Compound	Symmetry	Functional	ΔEf [eV/atom]	expt.
Ag₅IO₆	R3̄c	MS2	-0.17	-
antifluorite Mg2Ge	Fm-3m	LAK	-0.23	formation enthalpy = -120 kJ/mol (most negative of the published measurements)